First-principles data

1. alamosite (lead metasilicate): vdW-DF2 lattice constant a 11.455 Å, lattice constant b 7.235 Å, lattice constant c 13.358 Å, cell angle β 119.36 degrees; vs expt.: a = 11.195, b = 7.037 Å (single crystal, single-crystal X-ray diffraction, on the paper's own axes)
2. zircon-type europium orthovanadate: PBE spin moment of Eu 6.02 μB
3. hexagonal YAlO3 (space group P63/mmc): MS2 energy of formation -3.35 eV/atom; vs expt.: YAlO3 (perovskite, Pnma): formation enthalpy = -1813.4 kJ/mol (298 K)
4. YCd<sub>4</sub>O<sub>10</sub>B<sub>3</sub> (space group Cm, monoclinic): optB86b-vdW energy of formation -2.16 eV/atom
5. CaFe2O4-type strontium indate: r²SCAN0 calculated band gap 4.77 eV; vs expt.: optical gap = 3.8 eV (from a Tauc plot, at an unstated temperature, by diffuse reflectance, on a powder)
6. cubanite (CuFe2S3) (space group Pnma): revTPSS energy of formation -0.25 eV/atom
7. wolframite-type manganese molybdate (space group P2/c, monoclinic), using the r2SCAN+U-optimized structure: HSE06 (remark: on the structure from r²SCAN+U, of the electrons alone, at long wavelengths) refractive index 2.35, birefringence 0.223; vs expt.: MnMoO4 (C2/m): refractive index = 2.11 (mean index, strongly birefringent)
8. Ba4B11O20F (space group Cmc21): HSEsol volume 11.9 Å³/atom; vs expt.: volume = 12.04 Å³/atom (296 K, diffraction)
9. CdTl<sub>4</sub>I<sub>6</sub> (space group P4/mnc, tetragonal): AM05 lattice constant a 9.244 Å, lattice constant c 9.767 Å; vs expt.: a = 9.231, c = 9.595 Å (293 K, diffraction)
10. delafossite cuprous chromite: HSE06 highest phonon at Γ with LO-TO splitting 777 cm⁻¹
11. gadolinium monosilicide (GdSi) (space group Pnma, orthorhombic): LAK (remark: in its own antiferromagnetic order) net moment 0.00 μB/atom; vs expt.: saturation moment per atom = 3.65 μB (single crystal, in a saturating field, 4.2 K, pulsed-field magnetization up to 40 T)
12. YCl3 (space group C2/m): PBE lattice constant a 7.004 Å, lattice constant b 12.069 Å, lattice constant c 7.198 Å, cell angle β 108.21 degrees; vs expt.: a = 6.92, b = 11.94, c = 6.44 Å (diffraction, on the paper's own axes)
13. B1 sodium fluoride: HSEsol energy of formation -2.83 eV/atom; vs expt.: formation enthalpy = -137.1 kcal/mol, or -2.9727 eV/atom (villiaumite)
14. sphalerite zinc selenide: rev-vdW-DF2 elastic constant C33 81.9 GPa, elastic constant C44 37.6 GPa, elastic constant C66 37.6 GPa; vs expt.: C44 = 44.1 GPa (298 K)
15. 1T-titanium diselenide: HSE06 energy of formation -1.28 eV/atom
16. scheelite strontium tungstate (space group I4<sub>1</sub>/a, tetragonal), at the r2SCAN geometry: G0W0 from r²SCAN calculated band gap 7.08 eV